{"compound": "orthorhombic Rb2NaVS4", "space_group": "Fddd", "method": "r²SCAN+rVV10", "volume [Å³/atom]": 30}
{"compound": "Zr2TiNi2Pd2As4", "space_group": "Pm", "method": "r²SCAN", "volume [Å³/atom]": 17}
{"compound": "trigonal Hf3VC2As2", "space_group": "P3m1", "method": "r²SCAN", "volume [Å³/atom]": 15}
{"compound": "rhombohedral Rb4SrF6", "space_group": "R-3c", "method": "r²SCAN", "volume [Å³/atom]": 21}
{"compound": "ScPd3Cu2", "space_group": "Cmmm", "method": "r²SCAN", "volume [Å³/atom]": 15}
{"compound": "SrSnAs", "space_group": "P4/nmm", "method": "r²SCAN+rVV10", "volume [Å³/atom]": 30}
{"compound": "rhombohedral Ba2ScTiS6", "space_group": "R-3m", "method": "r²SCAN", "volume [Å³/atom]": 24}
{"compound": "CsNiRhF6", "space_group": "P312", "method": "r²SCAN+U", "volume [Å³/atom]": 18}
{"compound": "monoclinic AgAuS", "space_group": "P21/m", "method": "r²SCAN+rVV10", "volume [Å³/atom]": 22}
{"compound": "orthorhombic BaSr5In6", "space_group": "Cmmm", "method": "r²SCAN", "volume [Å³/atom]": 34}
{"compound": "monoclinic Na3AmV2O8", "space_group": "P21/c", "method": "r²SCAN", "volume [Å³/atom]": 14}
{"compound": "hexagonal Zr3Rh2Sn3", "space_group": "P-62m", "method": "r²SCAN", "volume [Å³/atom]": 20}
{"compound": "LaGe3N5", "space_group": "P212121", "method": "r²SCAN", "volume [Å³/atom]": 13}
{"compound": "tetragonal Ca4RhAg", "space_group": "P4/mmm", "method": "r²SCAN", "volume [Å³/atom]": 30}
{"compound": "monoclinic Li2NdPmSe4", "space_group": "P2/m", "method": "r²SCAN", "volume [Å³/atom]": 25}
{"compound": "monoclinic SrZnF4", "space_group": "P21/c", "method": "r²SCAN", "volume [Å³/atom]": 14, "experiment": "SrZnF4 (I41/a): volume = 14.42 Å³/atom (diffraction)"}
{"compound": "RbH2AsO3Se", "space_group": "Cm", "method": "r²SCAN", "volume [Å³/atom]": 17}
{"compound": "orthorhombic Ba2AlSbTe5", "space_group": "Pnma", "method": "r²SCAN+rVV10", "volume [Å³/atom]": 36}
{"compound": "Li3Sn2Cl7", "space_group": "Cmc21", "method": "r²SCAN", "volume [Å³/atom]": 24}
{"compound": "K4NaCe3O8", "space_group": "R-3m", "method": "r²SCAN+U", "volume [Å³/atom]": 17}
{"compound": "trigonal NiNF", "space_group": "P-3m1", "method": "r²SCAN+rVV10", "volume [Å³/atom]": 10}
{"compound": "HfZr2Pt4Sb4", "space_group": "I-42m", "method": "r²SCAN", "volume [Å³/atom]": 23}
{"compound": "Ca3Si2As4", "space_group": "P21/c", "method": "r²SCAN", "volume [Å³/atom]": 24, "experiment": "volume = 23.92 Å³/atom (diffraction)"}
{"compound": "Sc4IrGa12", "space_group": "Im-3m", "method": "r²SCAN", "volume [Å³/atom]": 17}
{"compound": "monoclinic Cs2NbTeS2", "space_group": "C2/m", "method": "r²SCAN+rVV10", "volume [Å³/atom]": 38}
{"compound": "orthorhombic YMg2Sn3", "space_group": "Cmmm", "method": "r²SCAN", "volume [Å³/atom]": 24}
{"compound": "triclinic LaVON2", "space_group": "P1", "method": "r²SCAN", "volume [Å³/atom]": 12}
{"compound": "hexagonal Rb3AuPo", "space_group": "P63/m", "method": "r²SCAN+rVV10", "volume [Å³/atom]": 43}
{"compound": "triclinic CsIn2PuCl6", "space_group": "P1", "method": "r²SCAN+rVV10", "volume [Å³/atom]": 32}
{"compound": "tetragonal BeSb2O6", "space_group": "P42/mnm", "method": "r²SCAN", "volume [Å³/atom]": 10}
{"compound": "tetragonal Zr2GaBi3", "space_group": "P-4m2", "method": "r²SCAN", "volume [Å³/atom]": 24}
{"compound": "monoclinic Fe2(TeO3)Cl2", "space_group": "P21/m", "method": "r²SCAN+U+rVV10", "volume [Å³/atom]": 17}